Simulation summary

1. Al2Ga2PAs2Sb (P1): DFT (PBEsol) enthalpy of formation -0.31 eV/atom
2. O6RuScSr2 (C2/m): DFT (PBEsol) (remark: not the ground state; doubtful: the moment doesn't fit the electron count, so bands are partly filled on this k-mesh) electronic density of states near the Fermi level (within about 0.4 eV) 0.260 states/eV per atom, near-EF spin polarization 33.77 %, largest local magnetic moment (spin contribution) 1.531 Bohr magnetons [measured: O6RuScSr2 (P21/c): ordered moment 1.97 μB (for Ru, 3 K, neutron powder diffraction)]
3. Sc2InN3 (Pmmm), neutral Sc-on-In antisite, 48-atom cell: evGW0@PBEsol theoretical maximum gap around the Fermi energy 1.703 eV, theoretical energy gap between occupied and unoccupied states 1.703 eV
4. Au2Cu3InSn6 (P-3m1): r2SCAN+SOC electronic density of states near the Fermi level (within about 0.4 eV) 0.386 states/eV per atom
5. hexagonal GaInO3 (P63/mmc), sodium replacing indium (Na_{In}), 1 out of 6: DFT (r2SCAN) net spin magnetization integrated over the cell 2 Bohr magnetons, largest local magnetic moment (spin contribution) 0.231 Bohr magnetons
6. HfSe3 (P21/m), lutetium replacing hafnium (Lu_{Hf}), 1 out of 8: r2SCAN+D3(BJ) substitution energy E_sub 0.06 eV
7. AgBaMg (Pnma): rev-vdW-DF2 electronic density of states near the Fermi level (within about 0.4 eV) 0.652 states/eV per atom
8. Zr4Zn2O (P-1): hybrid DFT (HSE06) electronic density of states near the Fermi level (within about 0.4 eV) 0.576 states/eV per atom
9. SnTi2Zn (I4/mmm), (100) facet, 4.0-Å-thick slab: r2SCAN+D3(BJ) surface energy γ 1.80 J/m2
10. SSn (P4/nmm), (001) facet, 11.5-Å-thick slab: hybrid DFT (HSE06) theoretical direct gap Eg,dir 1.494 eV [measured: bulk SSn (alpha-SSn, orthorhombic Pnma): smallest direct gap 1.3 eV (single crystal, 300 K, spectroscopic ellipsometry)]
11. Ca2RuSi2 (C2/m), (001) facet, 8.8-Å-thick slab: PET-OMAD-S (machine-learned potential) surface energy γ 0.93 J/m2
12. Y2Cu2Ga (Immm), (100) surface, 4.1 Å film: DFT (r2SCAN) ⟨dNN⟩ 2.589 Å, slab thickness d between the centres of the outermost atoms 2.172 Å, minimum atomic pair distance r_min 2.345 Å
13. O2Si (Ibam), copper replacing silicon (Cu_{Si}) (site 1 of 2), 1 out of 12: hybrid DFT (HSE06) theoretical maximum gap around the Fermi energy 4.740 eV, theoretical energy gap between occupied and unoccupied states 1.902 eV, net spin magnetization integrated over the cell 3 Bohr magnetons, largest local magnetic moment (spin contribution) 1.169 Bohr magnetons [measured: undoped O2Si (quartz, P3121): band gap 9.0 eV (approximate)]
14. Ag2HgS3SnTe (Cm), (010) facet, 12.3-Å-thick slab: HISS (remark: doubtful: it includes the strain energy of another functional's geometry) surface energy γ 0.28 J/m2
15. Si5Yb3 (P31m), indium replacing silicon (In_{Si}) (3-fold site), 1 out of 15: DFT (r2SCAN) (remark: doubtful) electronic density of states near the Fermi level (within about 0.4 eV) 3.382 states/eV per atom
16. In4Al3P7 (R3m), neutral P vacancy (site 5 of 7), 42-atom cell: DFT (r2SCAN) (remark: doubtful: the moment doesn't fit the electron count, so bands are partly filled on this k-mesh) net spin magnetization integrated over the cell 0.625 Bohr magnetons, largest local magnetic moment (spin contribution) 0.041 Bohr magnetons
17. BaSrSnTe3 (C2): PET-MAD-S 1.6 (machine-learned potential) average volume per atom 38.3 Å^3/atom
18. TiRhCoZn (F-43m): DFT (PBEsol) unit-cell edge length a 5.884 Å
19. cubic La2O3 (Ia-3), europium replacing lanthanum (Eu_{La}) (site 1 of 2), 1 out of 16: DFT (r2SCAN) net spin magnetization integrated over the cell 6 Bohr magnetons, largest local magnetic moment (spin contribution) 5.903 Bohr magnetons
20. SrCaPdGa (Amm2), (010) surface, 10.9 Å film: DFT (r2SCAN) surface energy γ 0.77 J/m2
21. PSr2 (R-3m), (10-11) facet, 11.2-Å-thick slab: r2SCAN+SOC electron work function 2.24 eV
22. Ag3Sc3Se2Te4 (C2/m): DFT (r2SCAN) average distance d_avg from Te to the 6 nearest atoms 2.976 Å, average distance d_avg from Se to the 6 nearest atoms 2.839 Å
23. Ga2In2SSe3 (Pm), free-standing 2D crystal, 2 ML: DFT (r2SCAN) (remark: doubtful) ionization potential (IP) 6.03 eV
24. Co2Ni2Ru (C2/m), (100) facet, 10.8-Å-thick slab: DFT (PBEsol) net magnetization 0.88 μB per atom